Compound  Symmetry  Case  Functional  Remark  Result  lab value
thermal ALD of Ru on Ru(0001) from Ru(tmm)(CO)3, then CH3CH2OH  -  doses: 10 Pa for 2 s then 100 Pa for 10 s, with 5 s purges, tmm: trimethylenemethane  a mean-field microkinetic model on optB88-vdW//rev-vdW-DF2 (worse than guessing on published processes)  this model missed its lab check; the model has no sink for the precursor's carbon, so any that stays limits growth; unlimited, CVD-like growth from an endless supply of gas, with solid C favoured; the precursor alone deposits more if its residues can form a compound  net Ru growth per cycle (400 °C) 3.8 atoms/nm²  -
the aqueous cleavage of the Si-N bond of Si(NH2)3-NHBH2 (a cluster model of SiBN) by F⁻  -  3 further explicit waters, etchant at 1 mol/L, associative path  ωB97M-V/SMD//B3LYP-D4  this method missed its lab check; ωB97M-V's Si-N barriers are far below those from measured etch rates  Gibbs energy barrier at 25 °C (largest rise from the reactants or any minimum reached first) 114.9 kJ/mol; log10 of the Eyring rate per bond in s⁻¹ (25 °C, 1 mol/L of etchant) -7.3; log10 of the second-order Eyring rate constant per bond in L mol⁻¹ s⁻¹ (25 °C, dilute limit) -7.3  -
a-Ga-Zn-O (cation ratio Ga:Zn = 1:1)  -  Ga atom (bonded to 5 O at 1.89 to 2.01 Å), defect-free quenched configuration #2  r²SCAN with semicore states  such values missed their lab check; a learned potential made the glass  quadrupole coupling C_Q of ⁷¹Ga 25.1 MHz  -
F on O's site in amorphous InGaZnO4  -  at an O site originally bonded to Zn at 1.92 Å, Zn at 1.95 Å, In at 2.09 Å, Zn at 2.22 Å  DD-PBE0  a learned potential made the glass; not checked against measurements; one site in one model  reaction energy of filling the O vacancy (negative if favourable) (from ½F2, charge 0 when empty and +1 when filled, Fermi level at the conduction band minimum) -4.09 eV; reaction energy of filling the O vacancy (negative if favourable) (from ½F2, charge +2 when empty and +1 when filled, Fermi level at the conduction band minimum) -5.31 eV  -
gas-phase reaction LaCp3(NMe3) → LaCp3 + NMe3  -  -  a collision-limit estimate on ωB97M(2)//PBE0-D3(BJ)  not checked against measurements  log10 of an upper bound on the high-pressure rate constant in s⁻¹ (200 °C) 9.9; log10 of an upper bound on the high-pressure rate constant in s⁻¹ (300 °C) 11.4; log10 of an upper bound on the high-pressure rate constant in s⁻¹ (400 °C) 12.4  -
rock salt NbC  No. 225  -  RPBE  -  lattice constant a 4.504 Å  a = 4.47 Å (rock salt cubic, powder, X-ray diffraction)
β-AlNi  -  In-for-Ni substitution (In(Ni))  RPBE  not checked against measurements  isotropic principal value of the elastic dipole (positive if it expands the crystal) 13.7 eV  -
a 6-atom Sn cluster on α-cristobalite SiO2(101) with 4.9 single silanols per nm²  -  unreacted with the surface  r²SCAN+rVV10  this method missed its lab check; the flat form isn't level  energy of the heaped or upright form less the flat-lying form -1.41 eV  -
B2 BeCu  -  -  LAK  not checked against measurements  Fermi surface area summed over both spins 48.1 Å⁻²; mean Fermi velocity 12.2 ×10⁵ m/s; density of states at the Fermi level 0.235 states/(eV atom)  -
bilayer model 2 of a-SiO2 on top of a-InGaZnO4  -  mean line of the regular O atoms inside the amorphous SiO2 in a stack  r²SCAN ΔSCF on HSE06 geometries  one small model of the interface; includes this model's interface dipole  core-level O 1s binding energy (from the valence band maximum of amorphous InGaZnO4, calibrated to one measured line) 530.58 eV  -
Al  No. 225  Nb substituting for Al at the unstable stacking fault for 1/6[11-2] slip on (111)  r2SCAN  not checked against measurements; the reference site may not be converged  segregation energy (on the site nearest the fault plane, negative if bound) -0.065 eV; change in the fault energy per 1% of sites (estimated for a dilute random solution) -3.0 mJ/m²  -
non-crystalline SiCN hydrogenated to 21 at.% H (cell formula Si46N32C26H28)  -  reaction Si-C + H2O → Si-OH + H-C of one molecule with one Si-C bond, at one 1.92 Å bond picked for a low transition state, with the attacked Si bonded to 1 H, 1 N and 2 C, and the leaving C to 1 H and 3 Si at angles of 97°, 112° and 133° to the bond, with the molecule beside it, before it reacts  r²SCAN+rVV10  the glass is a bond-switching model  Bader charge of the attacked Si 2.89 e; Bader charge of the leaving C -2.11 e; Bader charge of the molecule's O -1.40 e; Bader charge of the transferred H 0.64 e  -
phi-In2Ag  -  r2SCAN-optimized geometry  PBEsol  -  mean Fermi velocity 12.3 ×10⁵ m/s  -
an S vacancy near the interface of amorphous HfO2 on monolayer WS2  -  1.5 Å into the monolayer WS2 from interface 1, at a site bonded to 3 W  HSE06+D3(BJ)  one site in one model; this method missed its lab check  isotropic W-183 hyperfine coupling of the atom with the most spin (charge state -1) -17.6 MHz  -
MgO(111) (hydroxylated, bridging OH: 13.1 nm⁻²)  -  Hf atom (in Cl3Hf; bonded to 3 Cl, and to 3 O of the surface) of the adsorbed product of the step O-H* + HfCl4 → O-HfCl3* + HCl, θ = 1.09 nm⁻²  HSE06 ΔSCF on r²SCAN+rVV10 geometries  not checked against measurements; the product may have lower forms; less sure for a transition metal in a compound  core-level Hf 4f7/2 binding-energy shift (relative to Hf bonded to 4 Cl in gaseous HfCl4) -4.89 eV  -
activated complex of the bimolecular gas-phase abstraction in which Si(CH3)4 and OH react to form Si(CH2)(CH3)3 and H2O  -  doublet pathway  ωB97X-D3(BJ)  -  magnitude of the imaginary frequency 524 cm-1; total Hirshfeld charge on the first reactant's atoms 0.08 e; net spin population on the first reactant's atoms 0.34  -